First-principles data

BaSr2Ca3Hg4 [Pm] was studied in GGA-PBE, where its calculated energy band gap equals 0.00 eV.

monoclinic ordered Al0.25In0.5Ga0.25Te0.5Se0.5 [C2, monoclinic] was studied in HSEsol, where its calculated energy band gap equals 0.00 eV.

Within GGA-PBE, a trigonal BeZnSe2(11-20) slab [P3m1, trigonal] (5.8 Å thick film) is found to have a calculated energy band gap of 2.41 eV.

Within HSE06@PBE, the (100) surface of rutile GeO2 [P42/mnm] (11.1 Å film) is found to have a calculated energy band gap of 3.82 eV. In experiments on bulk GeO2 (rutile, P42/mnm), the band gap is 4.68 eV (10 K, optical absorption).

an orthorhombic Ti2Mo2CN3(100) slab [Imm2, orthorhombic] (7.2 Å thick film) was studied in r²SCAN, where its calculated energy band gap equals 0.00 eV.

monoclinic ordered HfMo0.5W0.5O5 [Pm, monoclinic] was studied in GGA-PBEsol, where its calculated energy band gap equals 0.58 eV.

ZrTiO4 [Pmn21] was studied in GGA-PBEsol, where its calculated energy band gap equals 3.33 eV. In experiments on ZrTiO4 (alloy, Pbcn), the band gap is 3.65 eV (diffuse reflectance at room temperature).

monoclinic ordered CdS0.5Te0.25Se0.25 [Pm, monoclinic] was studied in HSE06@PBE, where its calculated energy band gap equals 1.10 eV.

The (0001) facet of quartz (silicon dioxide) [P3221, trigonal] (5.5 Å thick film) was studied in HSEsol, where its calculated energy band gap equals 5.01 eV. As measured, bulk SiO2 (α-quartz, P3121) has a band gap of 8.9 eV.

Within GGA-PBEsol, a tetragonal lead difluoride(001) slab [P41212, tetragonal] (10.0 Å thick film) is found to have a calculated energy band gap of 3.84 eV. As measured, bulk PbF2 (Fm-3m) has a band gap of 5.84 eV (298 K, reflectance).

tetragonal ordered Hf0.5Zr0.5SiO4 [I-4, tetragonal] was studied in GGA-PBE, where its calculated energy band gap equals 4.40 eV.

The (11-20) surface of CaZnO2 [R-3m] (6.4 Å film) was studied in BLYP+D3, where its calculated energy band gap equals 1.71 eV.